{"formula": "Li4ZrTiSi2O10", "sg": "P4mm", "xc": "PW91+U", "hole conductivity effective mass (directional harmonic mean) [mₑ]": 1.558}
{"formula": "MgB2F8", "sg": "P-3m1", "xc": "r2SCAN+D3(BJ)", "remark": "doubtful", "hole conductivity effective mass (directional harmonic mean) [mₑ]": 7.527}
{"formula": "K2CuSb", "sg": "Cmcm", "case": "ε_biax = +2% in the (001) plane", "xc": "PBEsol", "hole conductivity effective mass (directional harmonic mean) [mₑ]": 1.334}
{"formula": "GaAl2PAs2", "sg": "P3m1", "case": "[0001] axis strained uniaxially by +0.75%", "xc": "PBE", "hole conductivity effective mass (directional harmonic mean) [mₑ]": 0.179, "E_strained − E_unstrained [meV atom⁻¹]": 0.496, "tension-positive uniaxial stress [GPa]": 0.976}
{"formula": "BaSrZrSnO6", "sg": "F-43m", "xc": "PBEsol", "remark": "doubtful", "hole conductivity effective mass (directional harmonic mean) [mₑ]": 1.157}
{"formula": "Hf2ZrTiO8", "sg": "Pmm2", "case": "under an applied pressure of 4.5 GPa", "xc": "SCAN", "hole conductivity effective mass (directional harmonic mean) [mₑ]": 1.598}
{"formula": "InGaAlAs3", "sg": "Cm", "xc": "PBEsol+D3", "hole conductivity effective mass (directional harmonic mean) [mₑ]": 0.111}
{"formula": "LuGa3O6", "sg": "Cm", "case": "+2.4% biaxial strain in the (010) plane, other dimensions held", "xc": "PBE+D3(BJ)", "remark": "doubtful", "hole conductivity effective mass (directional harmonic mean) [mₑ]": 0.954}
{"formula": "InGa2AlS6", "sg": "R3", "xc": "PBEsol", "hole conductivity effective mass (directional harmonic mean) [mₑ]": 0.614}
{"formula": "Al2GaN3", "sg": "Cm", "xc": "PBEsol", "hole conductivity effective mass (directional harmonic mean) [mₑ]": 0.657}
{"formula": "Bi2TiWO8", "sg": "C2", "xc": "PBE", "hole conductivity effective mass (directional harmonic mean) [mₑ]": 0.727}
{"formula": "ZrSn3S8", "case": "nanosheet, -2.4% in-plane biaxial strain", "xc": "LDA", "hole conductivity effective mass (directional harmonic mean) [mₑ]": 0.325}
{"formula": "Pb3STe2", "sg": "I4/mmm", "case": "+1.6% biaxial strain in (001), no Poisson relaxation", "xc": "r²SCAN", "hole conductivity effective mass (directional harmonic mean) [mₑ]": 0.161, "E_strained − E_unstrained [meV atom⁻¹]": 5.923, "mean biaxial stress (tension positive) [GPa]": 1.784}
{"formula": "ScGaAl2N4", "sg": "Pm", "case": "+1.5% biaxial strain in the (010) plane", "xc": "revPBE", "hole conductivity effective mass (directional harmonic mean) [mₑ]": 1.419}
{"formula": "LiAgF4", "sg": "P21/c", "case": "+4.5% uniaxial strain along [100], other dimensions held", "xc": "PBEsol", "remark": "doubtful", "hole conductivity effective mass (directional harmonic mean) [mₑ]": 4.902}
{"formula": "NaLiNb2O6", "sg": "R3", "case": "+1.5% biaxial strain in (11-20), no Poisson relaxation", "xc": "PBEsol", "remark": "doubtful", "hole conductivity effective mass (directional harmonic mean) [mₑ]": 2.945}
{"formula": "WMoTe4", "sg": "P-6m2", "xc": "LDA", "remark": "doubtful", "hole conductivity effective mass (directional harmonic mean) [mₑ]": 0.542}
{"formula": "MnGeO3", "sg": "R-3", "case": "on the lattice of MnSnO3", "xc": "AM05", "hole conductivity effective mass (directional harmonic mean) [mₑ]": 1.911, "maximum local spin moment [Bohr magnetons]": 4.513, "experiment": "unstrained MnGeO3 (R-3): ordered moment 4.6 μB (for Mn, 4.2 K, time-of-flight neutron powder diffraction)"}
{"formula": "Mg3Zn4S2Se5", "sg": "R3m", "xc": "PBE", "hole conductivity effective mass (directional harmonic mean) [mₑ]": 0.395}
{"formula": "K2NiCl4", "sg": "P4/mmm", "xc": "PBEsol", "remark": "doubtful", "hole conductivity effective mass (directional harmonic mean) [mₑ]": 5.198}
{"formula": "La3LuO6", "sg": "Pm", "case": "+5.4% [001]/[010] shear strain", "xc": "PBE", "hole conductivity effective mass (directional harmonic mean) [mₑ]": 2.140, "E_strained − E_unstrained [meV atom⁻¹]": 6.403, "stress in shear [GPa]": 2.358}
{"formula": "ilmenite-type magnesium metagermanate", "sg": "R-3", "xc": "PBE", "remark": "doubtful", "hole conductivity effective mass (directional harmonic mean) [mₑ]": 2.053}
{"formula": "Sn2SSe3", "sg": "P-3m1", "case": "ε_biax = +1% in the (0001) plane", "xc": "GLLB-SC", "hole conductivity effective mass (directional harmonic mean) [mₑ]": 1.059}
{"formula": "Cs4Au6S5", "sg": "P31m", "case": "under an applied pressure of 0.5 GPa", "xc": "r²SCAN", "hole conductivity effective mass (directional harmonic mean) [mₑ]": 2.502}
{"formula": "cubic calcium zirconate", "case": "under an applied pressure of 1.5 GPa", "xc": "PBEsol", "remark": "doubtful", "hole conductivity effective mass (directional harmonic mean) [mₑ]": 1.253}
{"formula": "Al2ScInN4", "sg": "I-4m2", "xc": "r²SCAN", "remark": "doubtful", "hole conductivity effective mass (directional harmonic mean) [mₑ]": 0.596}
{"formula": "Zn3S2Se", "sg": "I-4m2", "case": "ε_biax = -1.5% in the (001) plane", "xc": "r²SCAN", "hole conductivity effective mass (directional harmonic mean) [mₑ]": 0.366, "E_strained − E_unstrained [meV atom⁻¹]": 2.896, "mean biaxial stress (tension positive) [GPa]": -1.467}
{"formula": "In2AlP3", "sg": "P3m1", "xc": "PBE", "hole conductivity effective mass (directional harmonic mean) [mₑ]": 0.199}
{"formula": "Al8P7As", "sg": "Cm", "case": "constrained to the Ga8P7As lattice", "xc": "PBE+D3", "hole conductivity effective mass (directional harmonic mean) [mₑ]": 0.238}
{"formula": "PbHgTe2", "sg": "R3m", "case": "ε_biax = +1.2% in the (0001) plane", "xc": "PBE+D3(BJ)", "hole conductivity effective mass (directional harmonic mean) [mₑ]": 0.343, "E_strained − E_unstrained [meV atom⁻¹]": 1.623, "mean biaxial stress (tension positive) [GPa]": 0.578}
{"formula": "W2Se3Te", "sg": "P3m1", "case": "ε_biax = -0.5% in the (0001) plane", "xc": "rev-vdW-DF2", "hole conductivity effective mass (directional harmonic mean) [mₑ]": 1.114, "E_strained − E_unstrained [meV atom⁻¹]": 0.761, "mean biaxial stress (tension positive) [GPa]": -1.056}
{"formula": "SnSiO4", "sg": "Cc", "xc": "LAK", "remark": "doubtful", "hole conductivity effective mass (directional harmonic mean) [mₑ]": 3.769}